Calculated properties

| Formula | Symmetry | System | Theory | Remark | Result | observed |
|---|---|---|---|---|---|---|
| BSiPN$_{4}$ | R3 | - | r2SCAN meta-GGA | - | calculated smallest valence-to-conduction band gap at the same k-point 5.226 eV | - |
| SnCSi | Imm2 | - | r2SCAN+SOC | - | average DOS within approximately ±0.2 eV of the Fermi level 0.185 states/eV per atom | - |
| rubidium sodium zinc phosphide (RbNaZn$_{2}$P$_{2}$) | P$\bar{3}$m1 | - | DFT (PBEsol) | doubtful | static ε$_{r}$ 13.5 | - |
| Mg$_{2}$HgZnTe$_{3}$Se | Pm | - | DFT (PBEsol) | - | formation energy from the elements -0.59 eV per atom | - |
| ZrCo2As2 | I4/mmm | - | BLYP | - | net magnetic moment μ 0.26 μB/atom | - |
| hexagonal ZnS | - | +1.5% axial strain in the [1$\bar{1}$00] direction | DFT (PBEsol) | - | min. optical phonon freq. at Γ (imag. as negative) 68.33 cm^-1; lattice thermal conductivity at room temperature, averaged over x, y and z 38.85 W/(m K); lattice contribution to the thermal conductivity normal to the c axis at room temperature 39.09 W/(m K); c-axis lattice thermal conductivity at room temperature 38.36 W/(m K); average κ$_{L}$ at room temperature (isotopically pure) 43.77 W/(m K) | unstrained ZnS (phase not stated): thermal conductivity 27.2 W/(m K) (293 K), thermal conductivity 0.27 W/(cm K), or 27 W/(m K) (300 K, pulse method); unstrained ZnS (wurtzite, P63mc): thermal conductivity 27 W/(m K) (in the basal plane) |
| potassium gold sulfide (K$_{3}$AuS$_{2}$) | R$\bar{3}$c | - | DFT (PBEsol) | - | electron effective mass 0.53 m0 | - |
| chalcopyrite ZnSiAs$_{2}$ | I$\bar{4}$2d | at 1 GPa | DD-RSH-CAM | - | calculated bandgap energy 1.76 eV | ZnSiAs2 (I-42d) at ambient pressure: band gap 1.7 eV |
| lanthanum cobalt nickel arsenide (LaCoNiAs$_{2}$) | I$\bar{4}$m2 | ε = -3% along [001], all other strain components zero | HSE06 hybrid DFT | - | calculated bandgap energy 0.00 eV | - |
| La-Cu-Ga compound La$_{2}$CuGa | Pmm2 | - | rev-vdW-DF2 | - | average DOS within approximately ±0.2 eV of the Fermi level 0.711 states/eV per atom; mean magnitude of the group velocity on the Fermi surface 3.029 10⁵ m/s | - |
| Sn$_{5}$GeSi$_{4}$ | Imm2 | - | HISS | - | calculated bandgap energy 1.09 eV | - |
| potassium platinum sulfide (K$_{2}$PtS$_{2}$) | Immm | (010)-plane biaxial strain: +3%, cell clamped out of plane | M06 | - | calculated bandgap energy 3.36 eV | - |
| β-V$_{2}$O$_{5}$ | P2$_{1}$/m | +1.2% axial strain in the [100] direction | DFT-LDA | - | ΔE vs. the undeformed cell 0.805 meV per atom; uniaxial stress (tension positive) 2.329 GPa | - |
| Mo-Cu-Al compound MoCuAl | Fmmm | - | SevenNet-0 (machine-learned potential) | doubtful: it relaxed to a cell whose proportions differ from the given one's by over 8% | bulk modulus K 139 GPa | - |
| Ba$_{3}$Hf$_{3}$Sb$_{2}$P$_{4}$ | P$\bar{1}$ | - | r2SCAN+SOC | - | average DOS within approximately ±0.4 eV of the Fermi level 0.205 states/eV per atom | - |
| lanthanum lutetium sulfide (La$_{3}$LuS$_{6}$) | P3m1 | - | DFT (PBEsol) | - | min. optical phonon freq. at Γ (imag. as negative) 53.13 cm^-1; mean high-frequency relative permittivity 7.514; directionally averaged long-wavelength refractive index 2.741; signed birefringence (n$_{ε}$ − n$_{ω}$) -0.026 | - |
| rubidium cadmium iridium bromide (RbCdIrBr$_{6}$) | P312 | - | DFT (PBEsol) | - | mean high-frequency relative permittivity 3.724; directionally averaged long-wavelength refractive index 1.930 | - |
| potassium sodium bromide (K$_{2}$NaBr$_{3}$) | Immm | - | vdW-DF | - | electron effective mass 0.39 m0 | - |
| GeSi$_{7}$ | P3m1 | (10$\bar{1}$0)-plane biaxial strain: -1.5%, cell clamped out of plane | r2SCAN meta-GGA | - | ΔE vs. the undeformed cell 7.237 meV per atom; average in-plane stress (σ$_{xx}$ + σ$_{yy}$)/2 (tensile > 0) -3.877 GPa | - |
| Rb$_{2}$AlGaSiGe | Cm | - | WC | doubtful: it includes the strain energy of another functional's geometry | formation energy from the elements -0.09 eV per atom | - |
| InGa5AlP7 | R3m | - | GFN1-xTB (tight binding) | - | mean atomic volume 22.6 A^3/atom | - |
| Ti3NbC2N2 | Cmmm | - | AM05 | - | average DOS within approximately ±0.2 eV of the Fermi level 0.366 states/eV per atom | - |
| ZrTiSi$_{2}$O$_{8}$ | C222 | - | DFT (PBEsol) | - | mean atomic volume 10.7 A^3/atom | - |
| hafnium tin platinum selenide (HfSnPt$_{2}$Se$_{8}$) | P2/m | - | MACE-MPA-0+D3(BJ) (machine-learned potential) | without LO-TO splitting | highest Γ-point phonon frequency 227 cm^-1 | - |
| hcp Pt | P6$_{3}$/mmc | - | optB86b-vdW | - | mean magnitude of the group velocity on the Fermi surface 3.444 10⁵ m/s | - |
| KCuSe | Cmcm | - | HSE03 | - | calculated smallest valence-to-conduction band gap at the same k-point 2.740 eV | - |
| Ti-Ag-Al compound TiAgAl$_{5}$ | P4/mmm | - | SCAN | - | formation energy from the elements -0.17 eV per atom | - |
| Ca$_{2}$ZnNAs | P2$_{1}$/m | - | DFT (PBEsol) | doubtful | static ε$_{r}$ 18.7 | - |
| Au-In-Sn compound AuInSn | P6$_{3}$mc | - | HSE06 hybrid DFT | doubtful: it includes the strain energy of another functional's geometry | formation energy from the elements -0.11 eV per atom | - |
| Fe3CuNi2Ge2 | Fmmm | - | DFT (PBEsol) | - | average DOS within approximately ±0.2 eV of the Fermi level 0.673 states/eV per atom; degree of spin polarisation around E$_{F}$ -43.99 %; isotropic shear modulus μ (Hill approximation) 74.87 GPa; E$_{Hill}$ 199.3 GPa; maximum site-projected spin moment 2.094 Bohr magnetons; isotropic Poisson ratio (VRH) 0.331 | - |
| Ti-Al-Cu compound Ti$_{2}$AlCu | P4/mmm | - | EAM (force field) | doubtful: it relaxed to a cell whose proportions differ from the given one's by over 8% | isotropic shear modulus μ (Hill approximation) 36.79 GPa; E$_{Hill}$ 98.61 GPa; elastic stiffness c11 135.1 GPa; elastic stiffness c12 90.16 GPa; elastic stiffness c13 90.29 GPa; elastic stiffness c33 117.0 GPa | - |
| Rh-Zn-Mg compound Rh$_{2}$ZnMg | P4/mmm | - | DFT (PBEsol) | - | ρ(300 K) 6.9 μΩ cm | - |